Computed values

* AlTlCu2Se4 in I-42m: SCAN volume 23.3 Å³ per atom
* Bi2Mg2Sr in I4/mmm: PBEsol+D3 volume 29.9 Å³ per atom
* nickel carbodiimide (NiCN2) in R-3m, (0001) in-plane biaxial strain of -3%: r2SCAN+rVV10 volume 9.3 Å³ per atom; vs experiment: unstrained NiCN2 (P63/mmc): volume 9.98 Å³/atom (293 K, diffraction)
* wurtzite zinc telluride in P6_3mc, (0001) in-plane biaxial strain of +2.4%: DFT (r2SCAN) volume 29.6 Å³ per atom; vs experiment: unstrained ZnTe (P63mc): volume 27.59 Å³/atom (diffraction)
* TiSiC2 in R3m: DFT (LDA) volume 11.3 Å³ per atom
* MgTe in P42/mnm, at 2 GPa: DFT (r2SCAN) volume 33.2 Å³ per atom; vs experiment: MgTe (P63mc) at ambient pressure: volume 33.00 Å³/atom (diffraction)
* Ru3WSi4 in R3: mBEEF volume 13.0 Å³ per atom
* 4H-SnS2 in P63mc: r2SCAN+D3(BJ)-ATM volume 23.3 Å³ per atom
* half-Heusler NiLuSb, at a pressure of 2 GPa: PET-OMAD-S (machine-learned potential) volume 19.5 Å³ per atom; vs experiment: NiLuSb (F-43m) at ambient pressure: volume 20.04 Å³/atom (diffraction)
* Al2GaP3 in C222_1: PBEsol+D3(BJ) volume 19.9 Å³ per atom
* YLiSSe in R3m: PBEsol+D3(BJ)+SOC volume 19.9 Å³ per atom
* silver tetrachloroaluminate (AgAlCl4) in I-4: SG4 volume 31.1 Å³ per atom
* CdNa2SiS3Te in Cm: DFT (r2SCAN) volume 25.3 Å³ per atom
* AuCs3SeS in R3c: DFT-PBEsol volume 40.7 Å³ per atom
* CuAlCOCl4 in P-1, +0.5% uniaxial strain along [100]: rVV10 volume 23.0 Å³ per atom; vs experiment: unstrained CuAlCOCl4 (P-1): volume 24.41 Å³/atom (298 K, diffraction)
* LiAuCa in Imm2, at a pressure of 6 GPa: BEEF-vdW volume 20.3 Å³ per atom
* V2Pt3Zn in P4/mmm: SevenNet-l3i5 (machine-learned potential) volume 14.4 Å³ per atom
* ZnAg2SiS2Se2 in Fmm2: hybrid DFT (HSE06) volume 22.7 Å³ per atom
* AuPt2 in I4/mmm: r2SCAN+rVV10 volume 15.9 Å³ per atom
* TiPdSi in P-6m2: hybrid DFT (HSE06) volume 14.5 Å³ per atom
* GaIn5N6 in P31m: DFT (r2SCAN) volume 14.8 Å³ per atom
* MoCaB4 in P6/mmm: DFT (r2SCAN) volume 10.0 Å³ per atom
* Al3BP3As in Pmm2: MACE-MPA-0 (machine-learned potential) volume 18.9 Å³ per atom
* ordered Ti0.5Zr0.5Se2 in P-3m1: r2SCAN+D3(BJ) volume 23.7 Å³ per atom; vs experiment: Ti0.5Zr0.5Se2 (P2/m): volume 23.13 Å³/atom (diffraction)
* Au2Nb5Hf in P-4m2: PET-OMAD-S (machine-learned potential) volume 17.7 Å³ per atom
* fcc elemental silver, uniaxial strain ε = +0.8% along [111]: AM05 volume 16.7 Å³ per atom; vs experiment: unstrained Ag (Fm-3m): volume 16.87 Å³/atom (diffraction)
* GaSnLiF6 in P312: mBEEF volume 13.3 Å³ per atom
* PtRbO6I in P312, (11-20) in-plane biaxial strain of -0.8%: vdW-DF volume 18.0 Å³ per atom
* AlLiIrZr in F-43m: DFT (r2SCAN) volume 15.6 Å³ per atom
* In2AuPd in Fm-3m: PET-OMat-S (machine-learned potential) volume 19.4 Å³ per atom
* RbAgO2 in Pmmm: DFT-PBEsol volume 17.0 Å³ per atom
* AlTi2C in R-3m, (11-20) in-plane biaxial strain of -1.5%: AM05 volume 13.3 Å³ per atom